{"formula": "Hf2Zr2N3", "sg": "R3m", "xc": "PBE", "a [Å]": 3.219, "c-axis length [Å]": 31.91, "mass per unit volume [g/cm³]": 10.11, "average nearest-neighbour interatomic distance [Å]": 2.267, "min. internuclear distance [Å]": 2.233}
{"formula": "ZnGeN2", "sg": "R3m", "case": "(11-20) surface, 4.8 Å film", "xc": "r2SCANh", "calculated minimum direct band gap [eV]": 1.613, "measured": "bulk ZnGeN2 (Pna21): band gap = 3.4 eV (direct)"}
{"formula": "Pd5CdAs", "sg": "P4/mmm", "xc": "PBEsol", "density of electronic states g(E) within roughly 0.4 eV on either side of the Fermi level [states/eV per atom]": 0.383}
{"formula": "wurtzite CdSe(11-20) surface", "sg": "P6_3mc", "case": "8.6-Å-thick slab", "xc": "PBE+D3(BJ)", "calculated minimum direct band gap [eV]": 1.710, "measured": "bulk CdSe (hexagonal, P63mc): band gap = 1.74 eV"}
{"formula": "InGaSe3(11-20) surface", "sg": "R3c", "case": "10.2-Å-thick slab", "xc": "r²SCAN", "EA [eV]": 5.32}
{"formula": "Bi2Sb4Te9", "sg": "C2/m", "case": "two-dimensional (2D) nanosheet, layer count 1", "xc": "PBE+D3(BJ)", "EA [eV]": 4.22}
{"formula": "Ba2LaSbO6(010) surface", "sg": "C2/m", "case": "9.1-Å-thick slab", "xc": "PBE0@PBE", "ionisation energy [eV]": 6.69}
{"formula": "rock-salt PbSe", "xc": "r²SCAN", "volume [Å³ per atom]": 29.5, "measured": "volume = 28.71 Å³/atom (diffraction)"}
{"formula": "Ga4AlP2As3", "sg": "Cm", "xc": "LDA", "remark": "doubtful: it includes the strain energy of another functional's geometry", "enthalpy of formation [eV atom⁻¹]": -0.37}
{"formula": "ordered Ta0.5Nb0.5P", "sg": "Pmm2", "xc": "PBEsol", "volume [Å³ per atom]": 15.6}
{"formula": "ordered GaP0.5Sb0.5(11-20) surface", "sg": "P3m1", "case": "8.1-Å-thick slab", "xc": "PBEsol", "surface energy σ [J/m²]": 0.45}
{"formula": "LiFe6Ge4", "sg": "R-3m", "case": "(0001) surface, 19.1 Å film", "xc": "PBEsol", "average nearest-neighbour interatomic distance [Å]": 2.429, "slab thickness d between the centres of the outermost atoms [Å]": 17.88, "min. internuclear distance [Å]": 2.411}